chalcopyrite CuGaS2 [I-42d] was studied in r2SCAN+rVV10, where its static dielectric constant equals 10. In experiments on CuGaS2 (I-42d), the static permittivity is 7.6.
Within MS2, KNb$_{3}$O$_{8}$ [Cmcm] is found to have a lattice constant a of 3.796 Å, a lattice constant b of 21.389 Å and a lattice constant c of 8.952 Å. As measured, it has a = 3.799, b = 21.16, c = 8.903 Å (diffraction, on the paper's own axes).
Heusler Rh$_{2}$MnGe [Fm$\bar{3}$m] was studied in vdW-DF2 (remark: in its own antiferromagnetic order), where its net magnetic moment equals 0.0 μB/atom. Measurements on it find a saturation moment per atom of 1.07 μB (L21, spontaneous magnetisation at 4.2 or 5 K).
α-Bi$_{2}$O$_{3}$ [P2$_{1}$/c] was studied in r2SCAN0, where its formation energy equals -1.2 eV/atom. Measurements on it find a formation enthalpy of -137.1 kcal/mol (291 K).
Within HSE06+D3, D023 ZrAl3 [I4/mmm] is found to have a volume of 16 Å³/atom. In the lab, ZrAl3 (I4/mmm) shows a volume of 17.34 Å³/atom (diffraction).
Ga2SnGeS6 [Fdd2] was studied in hybrid DFT (HSE06), where its volume equals 25 Å³/atom. Experiment gives Ga2SnGeS6 (Fdd2) a volume of 23.79 Å³/atom (298 K, diffraction).
Cr$_{2}$GaC [P6$_{3}$/mmc] was studied in DFT (PBE), where its formation energy equals -0.1 eV/atom.
Within optB88-vdW, spodumene (LiAlSi$_{2}$O$_{6}$) is found to have an elastic constant C33 of 266 GPa, an elastic constant C44 of 97.0 GPa and an elastic constant C66 of 76.9 GPa.